PBE+D3(BJ) predicts that a neutral Ge-on-Ca antisite (site 2 of 2) in Ca2GeO4 (P21/c) (28-atom cell, from the pure elements) (remark: doubtful: it includes the strain energy of another functional's geometry) has a formation energy of 5.01 eV.
BLYP predicts that zircon lutetium orthovanadate(110) surface (5.0 Å thick film) has an ionization potential of 7.23 eV.
GGA-PBE gives the point defect Sb_Cu in trigonal copper zinc sulfide CuZnS2 (P3m1) ((0001)-oriented, in-plane biaxial strain of +2%, 1 of 9 sites doped) a density of states within about 0.4 eV of the Fermi level of 0.375 states/eV per atom.
rVV10 gives a free-standing 2D crystal of molysite (iron(III) chloride) (R-3) (number of layers: 2) (remark: not the ground state) a cleavage energy of 0.26 J/m2.
GGA-PBE gives orthorhombic ordered Ga0.8Al0.2P(010) surface (Imm2) (9.7 Å thick film) an ionization potential of 5.45 eV.
HSEsol gives Al2PAs (R3m) a calculated widest gap near the Fermi level of 1.966 eV and a calculated gap between filled and empty levels of 1.966 eV.
GGA-PBE gives triclinic InAl5As2P4 (P1) (remark: doubtful) an electron effective mass of 0.32 m_e.
r²SCAN predicts that the (010) surface of Sc3AlN4 (C2/m) (4.7 Å film) has an ionization potential of 3.67 eV.
LAK gives monoclinic ZrHf2C2N (C2/m) (remark: doubtful: it includes the strain energy of another functional's geometry) a formation energy of -1.38 eV/atom.
r²SCAN+rVV10 predicts that a free-standing 2D crystal of monoclinic SnNbS2Se2 (Pm) (number of layers: 3) has a work function of 5.56 eV.
SCAN predicts that tetragonal intermetallic Zr2Co2In (P4/mbm) has a density of states within about 0.4 eV of the Fermi level of 0.909 states/eV per atom.
HSE06@PBE gives trigonal indium aluminum nitride InAl2N3(11-20) surface (P3m1) (6.5 Å thick film) a calculated band gap of 2.25 eV.
GGA-PBEsol gives the point defect Mg_Lu^{×} in tetragonal intermetallic MgLuIn3Ga3 (P-4m2) (32 atoms per supercell) a density of states within about 0.4 eV of the Fermi level of 0.431 states/eV per atom.
As measured, bulk MgO (Fm-3m) has a band gap of 7.8 eV. PBE0@PBE predicts that the (001) surface of MgO (Fm-3m) (10.5 Å film) has a calculated smallest direct gap of 5.906 eV.
GGA-PBE predicts that a (111) film of NbCd3 (about 12 Å thick, with Ag for the outermost Cd) has a density of states within about 0.2 eV of the Fermi level of 0.750 states/eV per atom.
GGA-PBE gives a neutral Mn vacancy in NbMn2Al (Fm-3m) (32-atom cell, from the pure elements) a formation energy of 1.37 eV.